## CrBO₃ (chromium borate) [R3̄c]
GGA-PBE results
theoretical band gap: 1.62 eV

## MoSnS₂Te₂ [P6̄m2], under an applied pressure of 6 GPa
rev-vdW-DF2 results
theoretical band gap: 0.00 eV

## ordered Ge₀.₅Si₀.₅O₂ [P2₁2₁2], under an applied pressure of 4 GPa
GGA-PBE results
theoretical band gap: 3.05 eV

## Hg₃Zn₃SeTe₅ [P3m1], biaxial ε_∥ = +1%, (0001) plane
r²SCAN results
theoretical band gap: 0.17 eV

## Sn₂Ge₂SeTe₃ [Cm]
r²SCAN results
theoretical band gap: 0.34 eV

## ordered NbW₀.₇₅Mo₀.₂₅ [Pm], (001) plane strained biaxially by -4.5%, remaining dimensions unchanged
optB88-vdW results
theoretical band gap: 0.00 eV

## Hf₃ZrS₅Se₃ [Cm], biaxial ε_∥ = +0.5%, (100) plane
r2SCAN+D3(BJ) results
theoretical band gap: 0.95 eV

## ordered Ge₀.₃Si₀.₇ [Cm]
WC results
theoretical band gap: 0.36 eV
experiment: Ge0.3Si0.7 (alloy, amorphous): optical gap 1.55 eV (film, hydrogenated (a-Si1-xGex:H), glow discharge)

## 1T-ZrSe2 [P-3m1]
B3LYP results
theoretical band gap: 1.37 eV
experiment: band gap 1.2 eV

## ordered Mg₀.₂₅Zn₀.₇₅O [I4̄2m], (001) plane strained biaxially by +1.5%, remaining dimensions unchanged
HSE06@PBE results
theoretical band gap: 2.87 eV
experiment: Mg0.25Zn0.75O (alloy, P63mc): band gap 3.83 eV (film, optical absorption)

## Ni₃Cu₅ [P2/m], biaxial ε_∥ = -1.5%, (010) plane
revPBE results
theoretical band gap: 0.00 eV

## cubic strontium fluoride
HSE06@PBE results
theoretical band gap: 9.10 eV

## ordered In₀.₅Al₀.₅P [P4̄m2], uniaxial strain ∥ [001]: -3%, transverse dimensions constant
B3PW91 results
theoretical band gap: 2.83 eV
experiment: In0.5Al0.5P (alloy, F-43m): smallest direct gap 2.69 eV (film, 5 K)

## Ba₂ScTaO₆ [Pmm2]
B3LYP results
theoretical band gap: 2.80 eV
experiment: Ba2ScTaO6 (Fm-3m): band gap 4.66 eV (powder, diffuse reflectance)

## Ir2GeSi [P4/mmm]
WC results
theoretical band gap: 0.00 eV

## Sc2Ge2O5 [P-3m1]
HSE results
theoretical band gap: 1.69 eV

## ordered Ga₀.₅Sc₀.₅N [P3m1]
r²SCAN results
theoretical band gap: 2.50 eV

## Nb₂CoCuSn₂ [P3m1], uniaxial strain ∥ [11̄00]: +4.5%, transverse dimensions constant
GGA-PBE results
theoretical band gap: 0.00 eV

## ScAlSb2 [R3m]
HSE results
theoretical band gap: 1.47 eV

## ZnSiN₂ (zinc silicon nitride) [P3m1], biaxial ε_∥ = -0.75%, (0001) plane
vdW-DF-cx results
theoretical band gap: 0.80 eV

## Pb3Pt2S4Se [Cm]
HSEsol results
theoretical band gap: 0.00 eV

## rutile-type vanadium(II) fluoride, biaxial ε_∥ = +0.5%, (001) plane
HSE03 results
theoretical band gap: 2.74 eV

## Ru₂Co [C2/c]
TPSS results
theoretical band gap: 0.00 eV

## CsRbMgSe₂ [P4̄m2]
HSE06@PBE results
theoretical band gap: 2.29 eV